We ran r²SCAN+U on RbVF3 (R-3m) and found that its volume per atom is 15.4 A^3/atom. In the lab, RbVF3 (Pm-3m) shows a volume of 14.63 Å³/atom (diffraction).

We ran r²SCAN+U on the lithium gallium vanadium oxide LiGa4VO8 (C2/m, No. 12) and found that its ΔEf is -2.28 eV atom⁻¹.

When quadruple perovskite Cu3Fe4LaO12 is calculated with r²SCAN+U, the ΔEf is -1.62 eV atom⁻¹.

We ran r2SCAN on LaPd2Ga3 intermetallic (P6/mmm, No. 191) and found that its volume per atom is 18.3 A^3/atom. As measured, it has a volume of 18.29 Å³/atom (diffraction).

When the lithium molybdenum selenide LiMo3Se3 (Pmna, No. 53) is calculated with HSE06, the calculated Eg is 0.40 eV.

When Pb(OH)3 (R3) is calculated with r2SCAN, the volume per atom is 11.0 A^3/atom.

When AsFSrTc (P4/nmm, No. 129) is calculated with r2SCAN (remark: the magnetic order is undecided), the magnetization M is 0.18 μB/atom.

When Cl2CrFLi (Pmmm, No. 47) is calculated with r²SCAN+U, the volume per atom is 17.0 A^3/atom.

When NaBaAlF6 (P42/mmc) is calculated with r2SCAN, the volume per atom is 14.8 A^3/atom. In the lab, NaBaAlF6 (Pna21) shows a volume of 13.93 Å³/atom (diffraction).

When AsGe (C2, No. 5) is calculated with r²SCAN+D4, the volume per atom is 23.1 A^3/atom.

We ran HSE06 on HfNNaO (R-3m, No. 166) and found that its calculated Eg is 4.79 eV.

When SbSI (R3) is calculated with r2SCAN, the volume per atom is 39.1 A^3/atom. When SbSI (Pnma) is measured, the volume is 29.49 Å³/atom (diffraction).

When the cesium palladium carbide Cs2PdC2 (P-3m1, No. 164) is calculated with r2SCAN, the magnetization M is 0.00 μB/atom.

We ran r²SCAN+U on the actinium nickel manganese oxide Ac6NiMn5O18 (P-3, No. 147) and found that its volume per atom is 12.5 A^3/atom.

When alpha-CaGe2 is calculated with r2SCAN, the mass per unit volume is 4.38 g/cm3, the energy above the convex hull of competing phases is -51 meV per atom, the cohesive energy Ec is 3.84 eV atom⁻¹ and the DOS at the Fermi level is 0.09 per eV per atom.

We ran r²SCAN+U on the iron molybdenum oxide FeMoO4 (Cmcm, No. 63) and found that its calculated Eg is 2.18 eV.

When the potassium lithium lutetium oxide KLiLu2O4 (Amm2, No. 38) is calculated with r²SCANh, the volume per atom is 14.1 A^3/atom.

We ran r2SCAN on LaFe3CoB4 (Pc) (no spin) and found that its bulk modulus B is 224 GPa.

When Ti4Fe3Cu intermetallic (Im-3m, No. 229) is calculated with r2SCAN, the ΔEf is -0.17 eV atom⁻¹.

When the calcium cobalt oxide Ca4CoO5 (R-3m, No. 166) is calculated with r²SCAN+U, the mass per unit volume is 3.88 g/cm3 and the energy above the convex hull of competing phases is 30 meV per atom.

When LiSr3SbO6 (R-3c) is calculated with r2SCAN, the O2 release energy is 6.38 eV per molecule and the mass of O2 liberated in step 1 per unit mass of starting material is 8.2 %.

We ran r2SCAN on the cobalt boride CoB4 (Pnnm, No. 58) and found that its volume per atom is 7.2 A^3/atom.

When the cobalt aluminum silicide Co2AlSi (Fm-3m, No. 225) is calculated with r2SCAN, the maximum local magnetic moment is 0.74 μB, the magnetic polarization J is 0.33 T, the absolute value of the spin polarization at EF is 56 % and the E(lowest non-FM order) − E(FM) is 59 meV per magnetic atom.

We ran r²SCAN+U on LaGdCoAlO6 (Pm) (remark: the magnetic order is undecided) and found that its magnetization M is 0.70 μB/atom.